AsIZn2 (space group I-42d); PBEsol (remark: doubtful); ε_∞ (isotropic average) 8.231; direction-averaged n(0) 2.869
ordered Hg0.75Zn0.25S (space group R3m); Stillinger-Weber (force field); stiffness matrix element C44 23.27 GPa; Poisson's ratio ν_H in the Hill approximation 0.348; polycrystalline longitudinal elastic wave velocity v_l 4.046 km/s; isotropic aggregate V_S 1.955 km/s; θ_D from elastic constants 227.8 K
NiTa2W (space group P4/mmm); LDA; formation energy -0.10 eV atom⁻¹
AgBaLiY (space group I4/mmm); SevenNet-l3i5 (machine-learned potential); formation energy -0.09 eV atom⁻¹
Mg3CdO4 (space group Cmmm); r2SCAN+D3(BJ)-ATM; ε_∞ (isotropic average) 3.529; direction-averaged n(0) 1.879
CuMg2Sn (space group P4/mmm); HSE06 (remark: doubtful: it relaxed to a cell whose proportions differ from the given one's by over 8%); theoretical electronic band gap 0.00 eV
Ta6O (space group C2/m), -2.4% biaxial strain in the (001) plane; HSE12s+SOC; theoretical electronic band gap 0.00 eV
Hf3S3SeTe2 (space group P31m); HSE06+D3(BJ); K_0 42 GPa
Al2GeMgN4 (space group Pm); r2SCAN0; theoretical electronic band gap 4.73 eV
AlPt3 (space group P-6m2), with the lattice vectors of Au3Al; WC; density of states within about 0.2 eV of the Fermi energy 0.582 states/eV per atom
AgLiNaP (space group F-43m); LDA (remark: without LO-TO splitting); maximum zone-center phonon frequency (no LO-TO splitting) 308 cm^-1
hexagonal CW (space group P-6m2), (11-20) in-plane biaxial strain of -3%; r2SCAN+SOC; density of states within about 0.2 eV of the Fermi energy 0.135 states/eV per atom; E_strain 56.51 meV atom⁻¹; mean biaxial stress (tension positive) -29.85 GPa
AlBCu2S4 (space group I-4), ε_biax = +1.6% in the (001) plane, all other strains zero; HISS (remark: without LO-TO splitting); maximum zone-center phonon frequency (no LO-TO splitting) 643 cm^-1
NiAs-type AlAs (space group P63/mmc), -1.2% biaxial strain in the (0001) plane; optB88-vdW (remark: without LO-TO splitting); maximum zone-center phonon frequency (no LO-TO splitting) 346 cm^-1 [experimental value: unstrained AlAs (zinc blende, F-43m): highest zone-centre phonon = 363 cm⁻¹ (Raman)]
CdGa4Sb4Te (space group R3m); PBEsol (remark: without LO-TO splitting); maximum zone-center phonon frequency (no LO-TO splitting) 216 cm^-1
AgCd2AlSe4 (space group I-42m); r2SCAN; cell volume per atom 26.7 Å3/atom
C2CrMoTaV (space group P4mm), [110] axis strained by +2%, remaining dimensions unchanged; PET-OMat-S (machine-learned potential); frequency of the lowest Γ-point optical mode (negative values denote imaginary frequencies) 131.8 cm^-1
ordered In2.5Ga0.5AsBi2 (space group C2); r2SCAN; average distance from the Bi site to its 4 nearest neighbors 2.883 Å
BrCl (space group Cmcm), (100) in-plane biaxial strain of +0.5%; r2SCAN+D3(BJ) (remark: doubtful: it relaxed to a cell whose proportions differ from the given one's by over 8%); E_strain 0.136 meV atom⁻¹; mean biaxial stress (tension positive) 0.152 GPa
Al6RuSi2 (space group P-62m); PET-OMat-S (machine-learned potential); formation energy -0.17 eV atom⁻¹
La2MgO6Si (space group R-3); LDA+U; K_0 192 GPa
Hg5SSe3Te (space group Imm2); PBEsol; K_0 51 GPa
GeO4Ti (space group I-4m2), (001) in-plane biaxial strain of -2%; PBEsol; cell volume per atom 10.9 Å3/atom
ordered Ga0.4Al0.6P0.6As0.4 (space group R3m); r2SCAN; m_e* 0.35 m0